DFT results

According to HSE06, Rb6Zn3PTe5 (P-1) (close pair) has a computed maximum gap around the Fermi energy of 1.841 eV, a computed E_gap (HOMO-LUMO) of 1.841 eV and a defect–defect interaction energy (negative if attractive) of -0.506 eV. At the HSE06 level, Rb substituting for Ba in BaTiO3 (Amm2) (1 in 8) (remark: doubtful: a missing or small moment may come from starting with too little spin, or none) shows a computed maximum gap around the Fermi energy of 3.757 eV, a net spin magnetic moment per cell of 0.000 Bohr magnetons and a largest local magnetic moment (spin contribution) of 0.000 Bohr magnetons. In the lab, undoped BaTiO3 (tetragonal, P4mm) shows a band gap of 3.3 eV. According to HSE06, the neutral Va_Zn defect (site 1 of 3) in ordered Cd₀.₅Zn₀.₅S (P3m1, No. 156) (supercell of 36 atoms) (remark: doubtful: the moment doesn't fit the electron count, so bands are partly filled on this k-mesh) has a computed maximum gap around the Fermi energy of 2.023 eV, a computed E_gap (HOMO-LUMO) of 0.000 eV, a net spin magnetic moment per cell of 1 Bohr magnetons and a largest local magnetic moment (spin contribution) of 0.230 Bohr magnetons. At the HSE06 level, the Cl_Se defect in chalcopyrite CuBSe₂ (I4̄2d, No. 122) (1/16 substitution) (remark: doubtful) shows a computed maximum gap around the Fermi energy of 1.098 eV, a net spin magnetic moment per cell of 0.000 Bohr magnetons and a largest local magnetic moment (spin contribution) of 0.000 Bohr magnetons. At the rMS-RPBEl level, orthorhombic magnesium germanium nitride (Pna2₁, No. 33) shows a computed maximum gap around the Fermi energy of 2.928 eV and a computed E_gap (HOMO-LUMO) of 2.928 eV. In experiments on MgGeN2 (Pna21), the band gap is 4.28 eV (film, optical transmittance). At the PBEsol0 level, BeHgZnS₃ (Imm2, No. 44) shows a computed maximum gap around the Fermi energy of 3.031 eV and a computed E_gap (HOMO-LUMO) of 3.031 eV. At the LDA level, monoclinic aluminium niobate shows a computed maximum gap around the Fermi energy of 3.546 eV and a computed E_gap (HOMO-LUMO) of 3.546 eV. According to evGW@r2SCAN, the neutral Sb_As defect (site 2 of 3) in ordered Ga₀.₅Al₀.₅As₀.₅Sb₀.₅ (P1, No. 1) (supercell of 36 atoms) has a computed maximum gap around the Fermi energy of 1.171 eV and a computed E_gap (HOMO-LUMO) of 1.171 eV. According to r2SCAN, Pb₄SnS₄Se (Cm, No. 8) has a computed maximum gap around the Fermi energy of 0.459 eV and a computed E_gap (HOMO-LUMO) of 0.459 eV. At the r2SCAN+rVV10 level, the Pb_Bi defect (site 2 of 2) in SiBi₄Te₇ (P3̄m1, No. 164) (6.25% Pb substitution) shows a computed maximum gap around the Fermi energy of 0.562 eV and a computed E_gap (HOMO-LUMO) of 0.000 eV. According to evGW@r2SCAN, the Te_Se defect (site 2 of 2) in InSbSe (Cm, No. 8) (1/12 substitution) has a computed maximum gap around the Fermi energy of 1.882 eV and a computed E_gap (HOMO-LUMO) of 1.882 eV. At the PBEsol level, trigonal LN shows a computed maximum gap around the Fermi energy of 3.490 eV and a computed E_gap (HOMO-LUMO) of 3.490 eV. Experiment gives LiNbO3 (R3c) an optical gap of 3.68 eV (direct, stoichiometric composition). According to HSE06, the Ru_Zn defect in chalcopyrite zinc silicon diphosphide (6.25% Ru substitution) (remark: doubtful) has a computed maximum gap around the Fermi energy of 0.990 eV. When undoped ZnSiP2 (I-42d) is measured, the band gap is 2.13 eV (77 K, pseudodirect or indirect, weak, E perpendicular to c, possibly defect-related, absorption). According to PBEsol0, the neutral Liᵢ defect in M-carbon (C) (supercell of 32 atoms) (remark: doubtful) has a computed maximum gap around the Fermi energy of 1.893 eV. When undoped C (diamond, Fd-3m) is measured, the band gap is 5.33 eV (298 K). According to HSE06, the Nb_Ge defect in germanium (1/32 substitution) has a computed maximum gap around the Fermi energy of 0.538 eV and a computed E_gap (HOMO-LUMO) of 0.000 eV. At the vdW-DF3-opt1 level, hafnium trisulphide (P2₁/m, No. 11) shows a computed maximum gap around the Fermi energy of 0.981 eV and a computed E_gap (HOMO-LUMO) of 0.981 eV. As measured, it has a band gap of 1.95 eV.